{"formula": "orthorhombic RbNa2H3", "sg": "Immm, no. 71", "xc": "HSE06 hybrid DFT", "theoretical band-gap energy [eV]": 4.06}
{"formula": "orthorhombic TiPd", "sg": "Pmma, no. 51", "case": "with the lattice vectors of TiAg", "xc": "DFT-LDA", "theoretical band-gap energy [eV]": 0.00}
{"formula": "hexagonal BaGeTeO6", "sg": "P-6c2, no. 188", "xc": "DD-r²SCANH", "theoretical band-gap energy [eV]": 6.54}
{"formula": "tetragonal ZrAg2Au", "sg": "I4/mmm, no. 139", "xc": "optB88-vdW", "theoretical band-gap energy [eV]": 0.00}
{"formula": "cubic RhGe2", "sg": "Fm-3m, no. 225", "case": "with the lattice vectors of RhSn2", "xc": "HSE06 hybrid DFT", "theoretical band-gap energy [eV]": 0.00}
{"formula": "SrCaN4", "sg": "C2", "case": "+2% uniaxial strain along [010]", "xc": "DFT (PBEsol)", "theoretical band-gap energy [eV]": 0.00}
{"formula": "cubic aluminum niobate", "sg": "F-43m, no. 216", "case": "P = 4 GPa", "xc": "DD-r²SCANH", "theoretical band-gap energy [eV]": 9.28}
{"formula": "monoclinic InGaS3", "sg": "P21/m, no. 11", "case": "with the lattice vectors of InGaSe3", "xc": "MVS", "theoretical band-gap energy [eV]": 1.88, "measured": "unstrained InGaS3 (P61): band gap 2.73 eV (imaging spectroscopic ellipsometry)"}
{"formula": "rhombohedral tin diselenide", "sg": "R3m, no. 160", "xc": "vdW-DF2", "remark": "doubtful: it relaxed to a cell whose proportions differ from the given one's by over 8%", "theoretical band-gap energy [eV]": 0.00, "measured": "SnSe2 (CdI2 type, P-3m1): band gap 0.97 eV (single crystal, 300 K, indirect, forbidden transitions, optical absorption edge)"}
{"formula": "HfTiWN3", "sg": "I4mm", "xc": "DFT (PBEsol)", "theoretical band-gap energy [eV]": 0.00}
{"formula": "tetragonal TaZn2Sb", "sg": "I-4m2, no. 119", "xc": "OFR2", "theoretical band-gap energy [eV]": 0.00}
{"formula": "Sc3In2Al2N7", "sg": "R-3m", "case": "+1% biaxial strain in the (0001) plane", "xc": "PBE0", "theoretical band-gap energy [eV]": 2.50}
{"formula": "SnGe2Si5", "sg": "Pmm2", "case": "-3.6% biaxial strain in the (100) plane, other dimensions held", "xc": "HSE06 hybrid DFT", "theoretical band-gap energy [eV]": 0.30}
{"formula": "trigonal RbAgHfF6", "sg": "P312, no. 149", "xc": "optB88-vdW", "theoretical band-gap energy [eV]": 3.24}
{"formula": "tetragonal Cd3ZnTe4", "sg": "P-4m2, no. 115", "xc": "HSE06 hybrid DFT", "theoretical band-gap energy [eV]": 1.64}
{"formula": "orthorhombic Rb4PdPtH4", "sg": "Cmmm, no. 65", "xc": "SCAN0", "theoretical band-gap energy [eV]": 2.60}